First-principles data

PET-OMAD-S (machine-learned potential) run on hexagonal close-packed Re finished: bulk modulus = 331 GPa [measured: bulk modulus 350 GPa (isothermal, high-pressure X-ray diffraction)]
GW (G₀W₀@PBEsol) run on Ga2AlP2As (I-4m2) finished: calculated smallest direct gap = 2.168 eV
GW (G₀W₀@PBE) run on zinc-blende BeSe (F-43m) finished: calculated smallest direct gap = 5.655 eV [measured: smallest direct gap 5.5 eV (zincblende, direct gap at zone centre)]
DFT (r2SCAN) run on cubic C (Fd-3m), -0.8% biaxial strain in the (001) plane finished: hole mass (harmonic mean over directions) = 0.317 m_e, energy relative to the unstrained cell = 3.170 meV/atom, mean in-plane stress, positive in tension = -9.936 GPa [measured: unstrained C (diamond, Fd-3m): hole mass 1.1 m_e (300 K)]
WC run on cubic Mg2Si (Fm-3m), -3% uniaxial strain along [001] finished: volume = 21.1 Å³ per atom [measured: unstrained Mg2Si (Fm-3m): volume 21.34 Å³/atom (diffraction)]
hybrid DFT (HSE06) run on rhombohedral LiScS2 (R-3m), at 4 GPa finished: calculated band gap = 2.26 eV
WC run on cubic ZrN, -0.75% biaxial strain in the (001) plane finished: lowest optical phonon at the zone centre (negative if imaginary) = 490.5 cm⁻¹
PET-OMAD-S (machine-learned potential) run on TiB (Pnma) finished: volume = 10.4 Å³ per atom [measured: volume 10.67 Å³/atom (diffraction)]
DFT (PBEsol) run on antifluorite Rb2Se (Fm-3m), -2.25% biaxial strain in the (001) plane, other dimensions held finished: mean electron mass = 0.31 electron masses
DFT (PBEsol) run on rock-salt NbC (Fm-3m), +0.8% biaxial strain in the (111) plane finished: resistivity times mean free path, ρλ (in the basal plane) = 7.222 10⁻¹⁶ Ω m², resistivity times mean free path, ρλ (along c) = 7.001 10⁻¹⁶ Ω m², energy relative to the unstrained cell = 2.642 meV/atom, mean in-plane stress, positive in tension = 4.718 GPa
DFT (PBEsol) run on Ta2VB6 (R-3m) finished: longitudinal speed of sound in a polycrystal = 7.718 km/s, transverse speed of sound in a polycrystal = 4.678 km/s, elastic Debye temperature = 749.8 K
DFT (PBEsol) run on blue gold (AuIn2) finished: electron-phonon coupling constant λ = 0.391, electrons' mean free path at 300 K = 15.31 nm